NaAuO2 (Cmcm, orthorhombic) by HSE06@PBE -> calculated band gap 2.98 eV
zinc-blende HgTe by LDA -> V/N 33.7 Å³/atom; vs experiment: volume = 33.85 Å³/atom (diffraction)
PbGa2O4 (Ama2, orthorhombic) by MACE-MPA-0 (machine-learned potential) -> V/N 15.9 Å³/atom; vs experiment: volume = 15.07 Å³/atom (diffraction)
beta-NaS, +3% (0001) biaxial strain by GLLB-SC (remark: doubtful) -> hole effective mass m_h* harmonically averaged over directions 1.361 mₑ
Cd3ZnSe4 (P3m1, trigonal), +4.5% [11-20] uniaxial strain by PET-MAD-S 1.6 (machine-learned potential) -> strain energy E_s 7.662 meV atom⁻¹, σ_uniaxial (tensile > 0) 1.969 GPa
VBiAl2O6 (R3) by r²SCAN -> density of states within about 0.2 eV of the Fermi energy 0.454 states/eV per atom, spin polarization near the Fermi level 100 %, maximum atom-resolved spin moment 1.899 Bohr magnetons
Cu2NiPbS4 (I-4, tetragonal), +1.6% [001] uniaxial strain by SevenNet-0 (machine-learned potential) -> strain energy E_s 0.265 meV atom⁻¹, σ_uniaxial (tensile > 0) 0.268 GPa
GaAlSb2 (P-4m2) by PBE+D3 -> calculated lowest direct band-gap energy E_dir 0.500 eV
Zr2SeTe3 (P-3m1), P-3m1 order with 20% unlike pairs by LDA (remark: doubtful: it includes the strain energy of another functional's geometry) -> ΔE relative to the P3m1 ordered structure (20% unlike pairs) -0.266 meV atom⁻¹
K2Sn2Se5 (C2/c), at 3 GPa by PET-MAD-S 1.6 (machine-learned potential) -> V/N 27.4 Å³/atom
Sr2LaTaO6 (Pmm2, orthorhombic), P = 2 GPa by GGA-PBEsol (remark: doubtful: two programs disagree under PBEsol) -> conduction-band effective mass 0.50 mₑ
MoCrO6 (Amm2) by GGA-PBEsol -> longest Cr–X distance (X = first-shell neighbor) 1.767 Å